## orthorhombic zinc germanium nitride(100) surface, film 5.5 angstroms in thickness
HSE06@PBE results
calculated band gap: 2.7 eV
lab value: bulk ZnGeN2 (Pna21): band gap 3.4 eV (photoluminescence)

## cubic NaCuZn₂H₆ [Fm3̄m, #225]
DFT (PBE) results
remark: doubtful: the cell and its end members may not have kept one structure
energy of mixing from NaZnH3 and CuZnH3 in the Pm-3m structure: 4.928 meV/atom

## monoclinic WMo₂Re₂S₁₀ [Cm, #8], 2D sheet, 2L
DFT (PBE) results
calculated smallest direct gap: 0.362 eV

## Nb2CS2, Sb substituting for Nb in a sheet, 1 in 14
DFT (PBE) results
density of states within about 0.4 eV of the Fermi level: 0.291 states/eV per atom

## GaBi, (110) film, about 11 Å thick, with P for the outermost Bi
DFT (PBEsol) results
calculated band gap: 0.0 eV

## MgCuAl₂, (001) slab, about 11 Å thick, with indium in place of the outermost aluminum
r2SCAN+D4 results
calculated band gap: 0.0 eV

## orthorhombic ZrO₂ (zirconia) [Pca2₁, #29], (100) surface, film 7.9 angstroms in thickness
SevenNet-l3i5+D3(BJ) (machine-learned potential) results
remark: doubtful: the cells may differ in a second way, such as a distortion that only some of them made, so their differences needn't come from the stated change
surface energy: 1.4 J/m²
lab value: ZrO2 (amorphous): mean surface energy 0.5 J/m² (surface in air, drop solution calorimetry)

## hcp iridium(101̄0) surface [P6₃/mmc, #194], film 14.3 angstroms in thickness
r2SCAN+rVV10 results
remark: doubtful: it includes the strain energy of another functional's geometry
surface energy: 2.9 J/m²

## tetragonal ordered Si₁.₅Ge₀.₅C [I4̄m2, #119], N_C, 1 out of 10
DFT-LDA results
density of states within about 0.4 eV of the Fermi level: 0.211 states/eV per atom

## monoclinic Au₃In₂Sb(010) surface [C2/m, #12], film 10.5 angstroms in thickness
DFT (PBE) results
remark: doubtful: it includes the strain energy of another functional's geometry
surface energy: 0.4 J/m²

## WZ indium phosphide, neutral V_P, 36-atom supercell
DFT (PBE) results
remark: doubtful
net spin moment of the cell: 0.245 μB
largest spin moment on one atom: 0.014 μB

## SnCu, (101̄0) slab, ~11 Å thick
DFT-LDA results
lattice constant a: 4.076 Å
lattice constant b: 4.936 Å
mean distance to the nearest neighbour: 2.538 Å
height between the outermost atoms: 8.993 Å

## antifluorite rubidium sulfide [Fm3̄m, #225]
DFT (PBE) results
lattice constant a: 7.831 Å
density: 2.808 g/cm³
mean distance to the nearest neighbour: 3.391 Å
mean distance from S to its 8 nearest neighbours: 3.391 Å
lab value: a = 7.65 Å, density 2.912 g/cm³ (C1)

## rhombohedral GaAl₄As₄Sb(112̄0) surface [R3m, #160], film 8.2 angstroms in thickness
DFT (PBEsol) results
calculated band gap: 0.8 eV

## rhombohedral Ca₂Pd₃Ge [R3̄m, #166]
DFT (PBEsol) results
density of states within about 0.4 eV of the Fermi level: 0.365 states/eV per atom

## trigonal Ga₂CO(112̄0) surface [P3m1, #156], film 6.6 angstroms in thickness
PBE+D3 results
remark: doubtful: it includes the strain energy of another functional's geometry
surface energy: 1.5 J/m²

## hexagonal ZrNbN₂ [P6̄m2, #187], neutral Nᵢ, 36-atom supercell, elemental reference states
DFT (PBEsol) results
formation energy: 3.3 eV

## gamma-GaSe [R3m], sheet, 2 layers
HSE06+D4 results
electron affinity: 3.6 eV
lab value: GaSe (phase not stated): electron affinity 3.35 eV

## hexagonal TiS (titanium monosulfide) [P6̄m2, #187]
r2SCAN meta-GGA results
mean Fermi velocity: 2.420 10⁵ m/s

## orthorhombic ZrSSe(110) surface [Imma, #74], film 10.7 angstroms in thickness
DFT (PBE) results
surface energy: 0.4 J/m²

## orthorhombic CsLaCdN₂(100) surface [Cmc2₁, #36], film 7.4 angstroms in thickness
DFT (PBEsol) results
ionization potential: 2.6 eV

## rhombohedral Al₂S₃ (aluminum sulfide) [R3̄c, #167], neutral S_Al, 30-atom supercell
DFT (PBEsol) results
mean outward shift of the defect site's first shell of neighbours: 0.090 Å
largest shift of a host atom: 0.299 Å

## YInSSe2 [R3m], sheet, 1 layer
HSE06@PBE results
remark: doubtful
electron affinity: 5.1 eV

## AlSb [F-43m], (110) surface, 8.8 Å film
HSE06@PBE results
ionization potential: 5.2 eV
lab value: ionisation energy 5.22 eV (single crystal, (110) face, 2e+17 carriers per cm³, 300 K, p-type, photoemission threshold)

## WC-type niobium nitride(112̄0) surface, film 5.9 angstroms in thickness
DFT (PBEsol) results
surface energy: 3.2 J/m²

## Cs2PbCdBr2Cl4 [P4/mmm]
PET-OMat-S (machine-learned potential) results
bulk modulus: 24 GPa

## hexagonal ordered Ta₀.₇₅Nb₀.₂₅C [P6̄m2, #187], O_C (next to 5 Ta), 1 out of 16
MACE-MPA-0 (machine-learned potential) results
substitution energy: -2.1 eV

## bcc niobium(110) surface, film 4.6 angstroms in thickness
DFT (PBE) results
work function: 4.1 eV
lab value: work function 4.33 eV ((110) face, photoelectric)

## orthorhombic ScVGe₄ [F222, #22]
MACE-MPA-0 (machine-learned potential) results
remark: without LO-TO splitting
highest zone-center phonon frequency: 298 cm⁻¹

## rock-salt LaSe [Fm-3m], (110) surface, 8.5 Å film
DFT (PBEsol) results
calculated band gap: 0.0 eV
lab value: bulk LaSe (NaCl type, Fm-3m): band gap 0 eV (a metal, no gap)

## monoclinic NbO₂ (niobium dioxide) [C2/m, #12], (100) surface, film 18.5 angstroms in thickness
DFT (PBE) results
work function: 2.9 eV

## tetragonal Ta₅Sb₄ [I4/m, #87]
revPBE results
density of states within about 0.4 eV of the Fermi level: 0.379 states/eV per atom